DFT results

| compound | symmetry | system | measured | functional | remark | net magnetic moment [μB per atom] |
|---|---|---|---|---|---|---|
| FePdNi4 | P-3m1, trigonal | (1,1) superlattice | - | PBEsol+SOC | - | 0.89 |
| FeCo2Si | Fm-3m | - | saturation moment per atom 1.492 μB (L2_1 Heusler, 5 K, SQUID magnetometry) | r²SCAN | - | 1.50 |
| VFeNi2 | P4/mmm, tetragonal | - | - | rMS-RPBEl | doubtful | 0.22 |
| V6GaNi | Pm-3 | 1 + 1 superlattice | - | r²SCAN | - | 0.35 |
| MnSeS | P3m1 | 1 + 1 superlattice | - | HSEsol | - | 1.00 |
| Co8N | Fm-3m, cubic | - | - | GGA-PBEsol | - | 1.22 |
| CoNiAu2Cu2In2 | P-4m2, tetragonal | (1,1) superlattice | - | mBEEF | not the ground state | 0.22 |
| FeCoRuGe | R-3m | 2 + 2 superlattice | FeCoRuGe (F-43m): saturation moment per atom 1.25 μB (5 K, isothermal magnetisation) | GGA-PBEsol | - | 1.16 |
| CeAgGe | P6_3mc, hexagonal | - | - | MVS | doubtful: the cells may be in different spin or electronic states, so their differences needn't come from the stated change | 0.33 |
| MgNbCo2 | Fm-3m | - | - | HSE03 | - | 0.69 |
| KRbTiCl5 | Pmmm, orthorhombic | (1,1) superlattice | - | rMS-RPBEl | - | 0.12 |
| CrFeIrPt | Pmm2 | 2 + 2 superlattice | - | BEEF-vdW | not the ground state | 1.43 |